{"formula": "TiTa2Te4", "sg": "C2/m", "case": "(110) surface, 10.4 Å film", "xc": "optPBE-vdW", "remark": "doubtful: it includes the strain energy of another functional's geometry", "surface energy per unit area [J/m²]": 0.70}
{"formula": "Sc₂RuNi (110) surface", "sg": "P4/mmm, no. 123", "case": "11.2-Å-thick slab", "xc": "DFT-HSE06", "theoretical band gap [eV]": 0.00}
{"formula": "Pb₃Sn₃SeTe₅ (110) surface", "sg": "P2/m, no. 10", "case": "7.7-Å-thick slab", "xc": "MACE-MPA-0 (machine-learned potential)", "surface energy per unit area [J/m²]": 0.24}
{"formula": "ordered CdS₀.₄Se₀.₆", "sg": "I4̄m2, no. 119", "xc": "HSEsol", "theoretical band gap [eV]": 1.52}
{"formula": "GeBi₂Se₄", "sg": "R3̄m, no. 166", "case": "freestanding sheet, 1-layer-thick film", "xc": "DFT-r2SCAN", "remark": "doubtful: it includes the strain energy of another functional's geometry", "formation energy [eV atom⁻¹]": -0.33}
{"formula": "CaH₄SeO₆", "sg": "C2/c, no. 15", "case": "V_O× (next to 2 H), 24 atoms per supercell", "xc": "HSE12s", "theoretical largest eigenvalue gap in the neighborhood of the Fermi level [eV]": 7.030, "theoretical HOMO-LUMO gap [eV]": 7.030}
{"formula": "1T-tantalum(IV) sulfide", "case": "Ni_Ta, substitution level 1/9", "xc": "r²SCAN+D3(BJ)", "spin polarization near EF [%]": -3.37}
{"formula": "Zn6SSe5", "sg": "Pmm2", "case": "neutral Se vacancy (site 3 of 3), 24-atom cell, from the pure elements", "xc": "DFT-HSE06", "E_form [eV]": 3.94}
{"formula": "Ni₈Sb", "sg": "I4/mmm, no. 139", "xc": "DFT-r2SCAN", "average DOS within approximately ±0.2 eV of the Fermi level [states/eV per atom]": 1.063, "spin polarization near EF [%]": -62.98, "largest local spin magnetic moment μ_spin [Bohr magnetons]": 0.621}
{"formula": "Ca2Pd4CuAs3", "sg": "P-4m2", "xc": "DFT-r2SCAN", "length of lattice vector a [Å]": 4.246, "unit-cell edge length c [Å]": 10.22}
{"formula": "TiTa₂W₈", "sg": "C2/m, no. 12", "xc": "vdW-DF3-opt1", "remark": "doubtful: it includes the strain energy of another functional's geometry", "formation energy [eV atom⁻¹]": -0.09}
{"formula": "SrCuNiF6", "sg": "C2", "case": "(100) surface, 10.8 Å film", "xc": "DFT-PBEsol", "surface energy per unit area [J/m²]": 0.46}
{"formula": "MgPt₅Ga", "sg": "P4/mmm, no. 123", "case": "As_Ga, substitution level 1/4", "xc": "DFT-PBEsol", "average DOS within approximately ±0.4 eV of the Fermi level [states/eV per atom]": 0.713}
{"formula": "Cd₄AsSe₂I (100) surface", "sg": "I4̄2m, no. 121", "case": "12.4-Å-thick slab", "xc": "DFT-PBEsol", "CBM depth below vacuum [eV]": 4.08}
{"formula": "Ca₃Pd₂In₃Ge (101̄0) surface", "sg": "P6̄2m, no. 189", "case": "19.7-Å-thick slab", "xc": "DFT-PBEsol", "WF [eV]": 3.11}
{"formula": "Pd4Au5", "sg": "I4/mmm", "case": "(100) surface, 12.8 Å film", "xc": "DFT-PBEsol", "remark": "doubtful", "average DOS within approximately ±0.2 eV of the Fermi level [states/eV per atom]": 0.801}
{"formula": "Ag₈Cu", "case": "film with its surfaces parallel to the (001) planes, t_film ≈ 11 Å, surface ∥ parent {311}_cubic, outermost Ag → Au", "xc": "DFT-PBEsol", "average DOS within approximately ±0.2 eV of the Fermi level [states/eV per atom]": 0.278}
{"formula": "TaCoNiAl", "sg": "F4̄3m, no. 216", "case": "Zr_Ta, substitution level 1/8", "xc": "PBEsol+DMFT", "long-time d-shell moment in the paramagnet (maximum over sites) [Bohr magnetons]": 0.413, "largest instantaneous d-shell moment m_inst [Bohr magnetons]": 1.446}
{"formula": "BaSrCa2Au4In4", "sg": "C2/m", "xc": "MACE-MPA-0 (machine-learned potential)", "bulk modulus [GPa]": 39}
{"formula": "Ba4ZnAl", "sg": "P4/mmm", "case": "neutral Al interstitial, 24-atom cell, from the pure elements", "xc": "r²SCAN+SOC", "remark": "doubtful: it includes the strain energy of another functional's geometry", "E_form [eV]": 0.39}
{"formula": "alpha-Ta2C", "sg": "P-3m1", "case": "Lu substituting for Ta, 1 in 18", "xc": "HSE12s", "average DOS within approximately ±0.4 eV of the Fermi level [states/eV per atom]": 0.223}
{"formula": "Ag₂MnCr₂S₆ (010) surface", "sg": "C2/m, no. 12", "case": "15.4-Å-thick slab", "xc": "HISS", "ionization energy [eV]": 6.02}
{"formula": "Mn₃Ge", "sg": "P6₃/mmc, no. 194", "xc": "DFT-PBEsol", "average DOS within approximately ±0.4 eV of the Fermi level [states/eV per atom]": 1.229, "spin polarization near EF [%]": 39.83, "largest local spin magnetic moment μ_spin [Bohr magnetons]": 1.465, "measured": "ordered moment 2.2 μB (for Mn, give or take 0.1, at 10 K, by polarised neutron diffraction, on a single crystal)"}
{"formula": "FeCr2O4", "sg": "Cmcm", "case": "neutral Cr vacancy, 42-atom cell", "xc": "r²SCAN+rVV10", "remark": "doubtful: the moment doesn't fit the electron count, so bands are partly filled on this k-mesh", "net spin magnetic moment per cell [Bohr magnetons]": 3.278, "largest local spin magnetic moment μ_spin [Bohr magnetons]": 3.771}
{"formula": "MgTi2O4", "sg": "I41/amd", "case": "Cd substituting for Ti, 1 in 8", "xc": "DFT-r2SCAN", "length of lattice vector a [Å]": 6.043, "unit-cell edge length c [Å]": 8.563, "mean dopant-site bond length (CN = 6) [Å]": 2.260, "volume change per atom [%]": 2.432}
{"formula": "LaZnPS (112̄0) surface", "sg": "R3̄m, no. 166", "case": "10.8-Å-thick slab", "xc": "MACE-MPA-0 (machine-learned potential)", "surface energy per unit area [J/m²]": 0.59}
{"formula": "B2 VRu", "sg": "Pm-3m", "case": "Fe substituting for V, 25% Fe", "xc": "DFT-r2SCAN", "length of lattice vector a [Å]": 2.987, "mean dopant-site bond length (CN = 8) [Å]": 2.587, "volume change per atom [%]": 0.100}
{"formula": "C14 Be2W", "sg": "P63/mmc", "case": "Cr substituting for W, 1 in 12", "xc": "DFT-HSE06", "remark": "doubtful: it includes the strain energy of another functional's geometry", "substitution energy [eV]": 1.47}
{"formula": "Ga₃AlNAs₃", "sg": "Pmm2, no. 25", "case": "Ga_Al×, 32-site supercell, all Δμ = 0 relative to the elemental phases", "xc": "r²SCAN+D3(BJ)", "E_form [eV]": 0.96}
{"formula": "MgCuAs", "case": "film with its surfaces parallel to the (112̄0) planes, ~8 Å thick, indexed on the ordered crystal's axes, outermost Mg replaced by Hg", "xc": "DFT-HSE06", "ionization energy [eV]": 5.03}
{"formula": "Y₃SbO₇", "sg": "Cmcm, no. 63", "xc": "r²SCAN+rVV10", "theoretical largest eigenvalue gap in the neighborhood of the Fermi level [eV]": 3.844, "theoretical HOMO-LUMO gap [eV]": 3.844}
{"formula": "ScPtSn", "case": "(10-10) film, about 8 Å thick", "xc": "DFT-r2SCAN", "average DOS within approximately ±0.2 eV of the Fermi level [states/eV per atom]": 0.780}